Computed values

InP (I4/m, no. 87) (P = 0.5 GPa) was studied in GGA-PBEsol (remark: without LO-TO splitting), where its highest phonon wavenumber at q = 0 (without LO–TO splitting) equals 359 cm⁻¹. As measured, InP (zinc blende, F-43m) at ambient pressure has a highest zone-centre phonon of 305 cm⁻¹ (single crystal, 300 K, Raman scattering).

InAl2GaSb4 (I-4) was studied in PET-OMAD-S+D3(BJ) (machine-learned potential), where its E_f equals -0.02 eV per atom.